First-principles data

ordered Li3Sb0.5As0.5 in Amm2; rev-vdW-DF2; harmonic mean of the directional hole effective masses: 0.455 m_e
HfZrN2 in P-6m2; optB88-vdW (remark: doubtful: it includes the strain energy of another functional's geometry); heat of formation: -1.97 eV atom⁻¹
In5AlN4As2 in Cm; DFT (PBEsol); lattice parameter along the a axis: 6.412 Å; b-axis lattice constant: 11.23 Å; lattice parameter c: 6.443 Å
tetragonal yttrium dicarbide in I4/mmm, v_C (q = 0), supercell of 24 atoms; DFT (PBEsol); average DOS within approximately ±0.4 eV of the Fermi level: 0.240 states/eV per atom
Mn5O8 in C2/m; PBE+U; maximum spin magnetic moment on a single atom: 4.520 Bohr magnetons; vs expt.: ordered moment 2.4 μB (for Mn, 9 K, neutron powder diffraction)
AgIn in P-6m2, Cu_Ag, 1 out of 18; DFT (PBE); lattice parameter along the a axis: 3.304 Å; lattice parameter c: 4.554 Å; mean dopant–neighbour distance over the 12 closest atoms: 3.130 Å; relative change in volume per atom: 0.984 %
RhAl3 in Pm-3m, Si_Al, 1 out of 24; DFT (PBEsol); lattice parameter along the a axis: 3.841 Å; mean dopant–neighbour distance over the 12 closest atoms: 2.720 Å; relative change in volume per atom: 0.003 %
MgPb in R-3m, (11-20) face, 7.1 Å thick; DFT (PBE); surface energy per unit area: 0.43 J m-2
Si3Ge2Sn in P3m1, (11-20) face, H-terminated 4.1 Å slab; DFT (PBE); ionization potential (IP): 5.04 eV
Al6P2NAs3 in P31m; DFT (PBE); cell volume per atom: 19.9 Å3/atom
rutile CrO2 in P42/mnm, (100) surface, 11.0 Å film; PET-OMat-S (machine-learned potential); surface energy per unit area: 1.21 J m-2
δ3-molybdenum mononitride; DFT (PBEsol); average DOS within approximately ±0.4 eV of the Fermi level: 0.403 states/eV per atom